crystal	symmetry	functional	remark	result	experimental value
cubic Mn7MgH6	Fm-3m, no. 225	r²SCAN	-	highest magnetic moment on any atom 3.17 Bohr magnetons; μ_0M_s 0.00 T; abs(P(E_F)) 0.00 %; min(E_non-FM) − E_FM -99 meV per magnetic atom	-
tetragonal Mn2ZrYC2	P-4m2, no. 115	r²SCAN+rVV10	-	highest magnetic moment on any atom 2.70 Bohr magnetons; μ_0M_s 0.00 T; abs(P(E_F)) 0.00 %; min(E_non-FM) − E_FM -138 meV per magnetic atom	-
triclinic Re2MoLa4LiO12	P-1, no. 2	HSE06	-	highest magnetic moment on any atom 1.53 Bohr magnetons; μ_0M_s 0.14 T; min(E_non-FM) − E_FM -146 meV per magnetic atom	-
monoclinic CuF2	-	r²SCAN	-	highest magnetic moment on any atom 0.74 Bohr magnetons; μ_0M_s 0.00 T; min(E_non-FM) − E_FM -26 meV per magnetic atom	ordered moment = 0.75 μB (monoclinic distorted rutile, for Cu, neutron powder diffraction)
trigonal SnNiSb2S6	P-3m1, no. 164	r²SCAN+rVV10	-	highest magnetic moment on any atom 1.33 Bohr magnetons; μ_0M_s 0.00 T; abs(P(E_F)) 0.00 %; min(E_non-FM) − E_FM -9 meV per magnetic atom	-
Fe2Co4AlSi	P4/mmm	r²SCAN	-	highest magnetic moment on any atom 3.03 Bohr magnetons; μ_0M_s 1.44 T; abs(P(E_F)) 100 %; min(E_non-FM) − E_FM 311 meV per magnetic atom	Co2FeAl0.5Si0.5 (alloy, Heusler, Fm-3m): saturation moment per atom = 1.38 μB (epitaxial film, SQUID magnetometry)
Ta3Ni2Ga	C2/m	r²SCAN	the magnetic order is undecided	highest magnetic moment on any atom 0.41 Bohr magnetons; μ_0M_s 0.00 T; abs(P(E_F)) 0.00 %; min(E_non-FM) − E_FM 0.0 meV per magnetic atom	-
tetragonal Be3Cu2CoFe	I4mm, no. 107	r²SCAN	the magnetic order is undecided	highest magnetic moment on any atom 2.71 Bohr magnetons; μ_0M_s 0.72 T; abs(P(E_F)) 25 %; min(E_non-FM) − E_FM 0.7 meV per magnetic atom	-
tetragonal CoCr2Sc	P4/nmm, no. 129	r²SCAN	-	highest magnetic moment on any atom 2.67 Bohr magnetons; μ_0M_s 0.00 T; abs(P(E_F)) 0.00 %	-
orthorhombic MnFeO3H	Cmc2_1, no. 36	r²SCAN+U+rVV10	-	highest magnetic moment on any atom 4.17 Bohr magnetons; μ_0M_s 0.00 T; min(E_non-FM) − E_FM -126 meV per magnetic atom	-
Fe5CoGaGe	P4/mmm	r²SCAN	-	highest magnetic moment on any atom 2.78 Bohr magnetons; μ_0M_s 1.78 T; abs(P(E_F)) 19 %; min(E_non-FM) − E_FM 55 meV per magnetic atom	-
monoclinic Fe2AcGe2	C2/m, no. 12	r²SCAN	-	highest magnetic moment on any atom 2.88 Bohr magnetons; μ_0M_s 0.00 T; abs(P(E_F)) 0.00 %; min(E_non-FM) − E_FM -147 meV per magnetic atom	-
Ca38Mn7Bi15N15	P4/mmm	PBEsol	-	highest magnetic moment on any atom 3.28 Bohr magnetons; μ_0M_s 0.00 T; abs(P(E_F)) 0.00 %; min(E_non-FM) − E_FM -197 meV per magnetic atom	-
BaLa2MnO6	Cmcm	r²SCAN+U	-	highest magnetic moment on any atom 2.60 Bohr magnetons; μ_0M_s 0.00 T; min(E_non-FM) − E_FM -43.6 meV per magnetic atom	-
trigonal Ru3VHf2	P-3m1, no. 164	r²SCAN	-	highest magnetic moment on any atom 1.30 Bohr magnetons; μ_0M_s 0.00 T; abs(P(E_F)) 0.00 %; min(E_non-FM) − E_FM -75 meV per magnetic atom	-
tetragonal ThCu2O4	P4_2/nnm, no. 134	r²SCAN+U	-	highest magnetic moment on any atom 0.64 Bohr magnetons; μ_0M_s 0.00 T; min(E_non-FM) − E_FM -4 meV per magnetic atom	-
triclinic AlBaO4	P1, no. 1	r²SCAN	the magnetic order is undecided	highest magnetic moment on any atom 0.35 Bohr magnetons; μ_0M_s 0.05 T	-
orthorhombic Pd2RhMn2	Cmmm, no. 65	r²SCAN	the magnetic order is undecided	highest magnetic moment on any atom 3.93 Bohr magnetons; μ_0M_s 0.71 T; abs(P(E_F)) 10 %; min(E_non-FM) − E_FM -187 meV per magnetic atom	-
tetragonal GaMn2Po	I4/mmm, no. 139	r²SCAN	-	highest magnetic moment on any atom 3.93 Bohr magnetons; μ_0M_s 0.00 T; abs(P(E_F)) 0.00 %; min(E_non-FM) − E_FM -140 meV per magnetic atom	-
V2MoSe6	P-3m1	r²SCAN+rVV10	the magnetic order is undecided	highest magnetic moment on any atom 1.04 Bohr magnetons; μ_0M_s 0.00 T; min(E_non-FM) − E_FM -2 meV per magnetic atom	-
U2OsGa3	P63/mmc	r²SCAN	-	highest magnetic moment on any atom 2.48 Bohr magnetons; μ_0M_s 0.60 T; abs(P(E_F)) 78 %; min(E_non-FM) − E_FM 41 meV per magnetic atom	-
triclinic Pd7CoS2	P1, no. 1	r²SCAN	-	highest magnetic moment on any atom 1.90 Bohr magnetons; μ_0M_s 0.00 T; abs(P(E_F)) 0.00 %; min(E_non-FM) − E_FM -15 meV per magnetic atom	-
hexagonal RhCo3Si2	P-62m, no. 189	r²SCAN	-	highest magnetic moment on any atom 1.34 Bohr magnetons; μ_0M_s 0.52 T; abs(P(E_F)) 36 %; min(E_non-FM) − E_FM 23 meV per magnetic atom	-
triclinic Co3F10	P1, no. 1	r²SCAN+U	the magnetic order is undecided	highest magnetic moment on any atom 3.27 Bohr magnetons; μ_0M_s 0.07 T; abs(P(E_F)) 100 %; min(E_non-FM) − E_FM -43 meV per magnetic atom	-
orthorhombic Re2Ta2Ba3K2O13	Cmcm, no. 63	r²SCAN	-	highest magnetic moment on any atom 1.30 Bohr magnetons; μ_0M_s 0.00 T; min(E_non-FM) − E_FM -158 meV per magnetic atom	-
cubic Pt3Co2Fe11	Pm-3m, no. 221	r²SCAN	-	highest magnetic moment on any atom 3.16 Bohr magnetons; μ_0M_s 2.20 T; abs(P(E_F)) 56 %; min(E_non-FM) − E_FM 93 meV per magnetic atom	-
orthorhombic CrNaP2S6	Fdd2, no. 43	r²SCAN	-	highest magnetic moment on any atom 2.75 Bohr magnetons; μ_0M_s 0.15 T; min(E_non-FM) − E_FM 2.1 meV per magnetic atom	-
tetragonal Fe2Zn5Cd2S10	P-4, no. 81	r²SCAN+rVV10	-	highest magnetic moment on any atom 3.50 Bohr magnetons; μ_0M_s 0.00 T; min(E_non-FM) − E_FM -391 meV per magnetic atom	-
monoclinic FeVB2O6	P2/c, no. 13	r²SCAN+U	-	highest magnetic moment on any atom 4.05 Bohr magnetons; μ_0M_s 0.00 T; min(E_non-FM) − E_FM -59 meV per magnetic atom	-
orthorhombic GeRuO4	Cmcm, no. 63	r²SCAN	-	highest magnetic moment on any atom 1.05 Bohr magnetons; μ_0M_s 0.00 T; min(E_non-FM) − E_FM -21 meV per magnetic atom	-
Na2MnN2	Ibam	r²SCAN	-	highest magnetic moment on any atom 1.70 Bohr magnetons; μ_0M_s 0.00 T; min(E_non-FM) − E_FM -316 meV per magnetic atom	-
Cr2Sn2S5	Pnma	HSE06+D3	-	highest magnetic moment on any atom 2.82 Bohr magnetons; μ_0M_s 0.00 T; min(E_non-FM) − E_FM -17 meV per magnetic atom	-